| Compound | Symmetry | Case | Functional | Remark | Theoretical electronic band gap [eV] | experiment |
|---|---|---|---|---|---|---|
| ordered SnS1.5Se0.25Te0.25 | R3m | - | PBE0 | - | 1.76 | - |
| Ga5PAs4 | Imm2 | +3% biaxial strain in the (001) plane | r2SCAN+rVV10 | - | 0.71 | unstrained Ga5PAs4 (alloy, F-43m): band gap = 1.62 eV (300 K) |
| ordered In0.5Ga0.5As0.5Sb0.5 | P4/mmm | at a pressure of 1 GPa | HSE06 | - | 0.00 | - |
| BaPd2O4 | P21/m | - | mBEEF | - | 1.09 | - |
| PbAl2MnO6 | R3 | - | vdW-DF-cx | not the ground state | 0.70 | - |
| Ca3Ga3Si2SbO14 | P321 | - | DD-RSH-CAM | - | 7.38 | - |
| Sc4C3 | I-43d | - | AM05 | - | 0.28 | - |
| HgPtVLi | F-43m | - | HSE12+SOC | - | 0.66 | - |
| Ni5Pt7 | Pmm2 | +2% equibiaxial strain in (010) | PBEsol+DMFT | - | 0.00 | - |
| epsilon-W2C | - | uniaxial strain ε = +0.8% along [0001] | HSE12s | - | 0.00 | unstrained W2C (orthorhombic, Pbcn): band gap = 0 eV (metallic, no gap) |
| CsNa2P | R3m | - | PBEsol | doubtful: the gap is so narrow that the bands may be crossed or inverted | 0.06 | - |
| C5H8F4N2O | C2/c | at 1 GPa | optB88-vdW | - | 4.30 | - |
| cristobalite-type GeO2 | P4_12_12 | - | HSE06@PBE | - | 5.30 | GeO2 (rutile, P42/mnm): band gap = 4.68 eV |
| perovskite ZnKF3 | Pm-3m | +1.2% equibiaxial strain in (110) | HSE06@PBE | - | 6.21 | - |
| Ni4Co5 | I4/mmm | strained +0.75% in shear between [001] and [110] | PBEsol+DMFT | - | 0.00 | - |
| anatase-type SnO2 | - | - | HSE06@PBE | - | 3.25 | SnO2 (P42/mnm): band gap = 3.5 eV (approximate) |
| ordered Hf0.5Zr0.5TiAs | I4mm | - | HSE06 | - | 0.00 | - |
| Hg2CdSeTe2 | P3m1 | - | HSE06 | - | 0.20 | - |
| Mg3BN3 | P4/mmm | +1.5% equibiaxial strain in (100) | HSE06 | - | 1.31 | - |
| Al7Ni3Pt2Co2 | P4/mmm | +2% equibiaxial strain in (001) | HSE06 | - | 0.00 | - |
| cubic K2TeBr6 | - | uniaxial strain ε = -3% along [001] | evGW@r2SCAN | - | 3.66 | unstrained K2TeBr6 (P21/c): optical gap = 2.17 eV (optical) |
| RuBa2LiO6 | I4/mmm | at the lattice parameters of LiSr2RuO6 | N12 | - | 0.00 | - |
| Ni2BiSbO8 | Imm2 | - | PBEsol | - | 0.00 | - |
| FeCuCaGe2 | I-4m2 | +1.2% equibiaxial strain in (001) | MN15-L | not the ground state | 0.00 | - |